Ti11CrAl6N6 (P31m) by r2SCAN -> B0 162 GPa
Th2BeSi3 (Fmmm) by r2SCAN -> B0 118 GPa
TiNb4Se8 (P63/mmc) by r2SCAN+rVV10 -> B0 76 GPa
LiNbO3-type MnTiO3 by r2SCAN+U -> B0 172 GPa; vs measured: bulk modulus = 179 GPa (powder, 300 K, X-ray diffraction in a diamond anvil cell)
MnRhCuAl2 (I4mm) by r2SCAN -> B0 136 GPa
Ti3SiO8 (Pnn2) by r2SCAN+U -> B0 242 GPa
Zr12Co4C11N (Pmmm) by PBEsol -> B0 215 GPa
Nb4VO12 (P1) by r2SCAN+U -> B0 90 GPa
beta-Mg3As2 by r2SCAN+rVV10 -> B0 60 GPa
PdAs4 (P21/c) by r2SCAN -> B0 80 GPa
Ag2BiSnO6 (C2) by r2SCAN -> B0 61 GPa
Ba5Ru2O9(O2) (C2/c) by r2SCAN -> B0 92 GPa
PaMn2Ge2 (I4/mmm) by r2SCAN -> B0 102 GPa
Na2BaMgI6 (P21) by r2SCAN -> B0 15 GPa
Nb5S2 (I4/mmm) by r2SCAN+rVV10 -> B0 111 GPa
ZrSnS3 (Pnma) by r2SCAN+rVV10 -> B0 32 GPa
Cr3Ir4MoO20 (P1) by r2SCAN -> B0 162 GPa
Li2NiMn2AlO8 (P212121) by r2SCAN+U -> B0 148 GPa
NiTi6N7 (I4/mmm) by r2SCAN -> B0 288 GPa
Mo12Mn12C5 (F-43m) by r2SCAN -> B0 176 GPa
Mo2Mn3Ge (P63/mmc) by r2SCAN -> B0 173 GPa
TaVCrB2 (I4/m) by r2SCAN -> B0 271 GPa
SrBi5O9 (P1) by r2SCAN+rVV10 -> B0 56 GPa
FeNi7 (P-6m2) by r2SCAN -> B0 214 GPa
Ba2BiNbO6 (Fm-3m) by r2SCAN -> B0 138 GPa
Ca3Co3Fe2O12 (I41/acd) by r2SCAN+U -> B0 140 GPa
Ti3CrCo6Si2 (P3m1) by r2SCAN -> B0 180 GPa
ScSnF7 (Imma) by r2SCAN -> B0 23 GPa
K4InTi4SbTe8 (P3m1) by PBEsol -> B0 35 GPa
Hf2Al5Ge (P-4m2) by r2SCAN -> B0 115 GPa
Fe2TaAl (P3m1) by r2SCAN -> B0 178 GPa
SrCeBiAuO6 (Pm) by r2SCAN -> B0 102 GPa